Simulation summary

TaTi₃C₃ (Cmcm); r²SCAN; Debye temperature derived from elastic moduli 648.5 K
TaNb2MoC4 (Cm), +3.6% shear strain between [100] and [010]; HSEsol; calculated band gap 0.00 eV
BiIn₂Cu₃ (Amm2), at 10 GPa; WC; N(E) within ~0.2 eV of EF 0.321 states/eV per atom
Au₂U (Cmmm); r²SCAN; N(E) within ~0.4 eV of EF 0.879 states/eV per atom; maximum spin magnetic moment on a single atom 2.610 μB; vs measured: Au2U (P6/mmm): ordered moment = 1 μB (for U, 2 K, magnetometry and neutron diffraction)
Rb2PdH6 (Fm-3m); PET-OMat-S+D3(BJ) (machine-learned potential); compression modulus 16 GPa
scandium(III) telluride (R-3c); TASK (remark: doubtful); conduction-band effective mass 1.11 m_0
RbTl₂AsF₆ (Fm-3m); PBEsol; cell volume per atom 19.8 A^3/atom
cubic pyrochlore calcium pyrotantalate, uniaxial [110] strain of +0.5%; DD-RSH-CAM; calculated lowest direct band-gap energy E_dir 4.550 eV
BeAs₂ (C2/c), +1.6% biaxial strain in (001), no Poisson relaxation; PBEsol; energy relative to the unstrained structure 5.135 meV atom⁻¹; half-trace of the in-plane stress tensor (compression negative) 2.680 GPa
FeLaCN (P4/nmm), at 15 GPa; PET-OMat-S (machine-learned potential); cell volume per atom 11.4 A^3/atom
Sc2AlGaN4 (Pm), at 5 GPa; PBEsol; hole effective mass (harmonic mean over directions) 0.423 m_0
Cu₃TeS₃F (R3m); sX-LDA; calculated band gap 1.81 eV
ZnAu₃V₂ (P4/mmm); PET-OMat-S (machine-learned potential) (remark: not the ground state); elastic modulus C44 66.71 GPa; ν (Hill average) 0.345; polycrystalline longitudinal sound velocity 3.739 km s⁻¹; vt (polycrystal) 1.820 km s⁻¹; Debye temperature derived from elastic moduli 241.6 K
AlInCoRh (F-43m); LDA; N(E) within ~0.2 eV of EF 0.624 states/eV per atom; average Fermi velocity 3.303 10⁵ m/s
VTiB₆ (Cm); HSE06; lowest zone-center optical phonon frequency (negative if imaginary) 336.8 cm-1
MnPSe₄ (C2/m); r2SCAN+rVV10; length of lattice vector a 12.14 Å; cell parameter along the b axis 3.489 Å; unit cell dimension c 6.123 Å; density ρ 5.215 g/cm3; mean nearest-neighbour (NN) spacing 2.452 Å; angle between the a and c axes of the conventional cell 99.44 °
Bi₂Sr₃S₄Te₂ (R-3m); SevenNet-l3i5+D3(BJ) (machine-learned potential) (remark: without LO-TO splitting); top zone-centre optical mode 253 cm-1
In₄O₃ (I4/mmm); WC; N(E) within ~0.2 eV of EF 0.327 states/eV per atom
PbNa₂I₄ (Imma), Imma-ordered, unlike-pair fraction 46%; r²SCAN; energy difference ΔE with respect to the Cmmm ordered configuration 38.97 meV atom⁻¹
C₂₂H₂₄Se₄ (P-1); r2SCAN+D3(BJ); calculated band gap 1.57 eV
H3PS4 (Cm); r2SCAN+D3(BJ); hole effective mass (harmonic mean over directions) 1.544 m_0
Al₈Ir (I4/mmm), at 10 GPa; PBEsol; cell volume per atom 14.2 A^3/atom
SnGe₄Pb₇ (P3m1); PBEsol; N(E) within ~0.4 eV of EF 0.537 states/eV per atom
Mn₂KF₇ (Cmmm); r²SCAN; cell volume per atom 13.7 A^3/atom
ScZn₂AgSe₄ (Pm); PET-OMat-S (machine-learned potential); cell volume per atom 25.9 A^3/atom
Na2TlAsO4 (I-42m); HSE06; cell volume per atom 15.9 A^3/atom
TlNiF3 (Pm-3m), on the lattice of TlPdF3; r2SCAN+rVV10; maximum spin magnetic moment on a single atom 1.808 μB
InRh₂Np₂ (P4/mbm); HSE06; N(E) within ~0.2 eV of EF 0.509 states/eV per atom; spin polarization near the Fermi level 13.89 %; maximum spin magnetic moment on a single atom 3.153 μB
Mo₂PtSe₂Te₄ (P-6m2); rev-vdW-DF2; N(E) within ~0.2 eV of EF 0.401 states/eV per atom
NiAg₂GeSe₄ (I-4), AFM, alternating (001) planes; HSE06; maximum spin magnetic moment on a single atom 1.526 μB; E − E(FM start) -1.87 meV per Ni atom
TaNb₂SiGe₅ (C2), ε_biax = -1.2% in the (001) plane; r²SCAN (remark: doubtful); N(E) within ~0.2 eV of EF 0.362 states/eV per atom
Ni3In (P63/mmc), -2.4% uniaxial strain along [0001]; LDA; N(E) within ~0.2 eV of EF 1.225 states/eV per atom; spin polarization near the Fermi level -18.47 %; maximum spin magnetic moment on a single atom 0.107 μB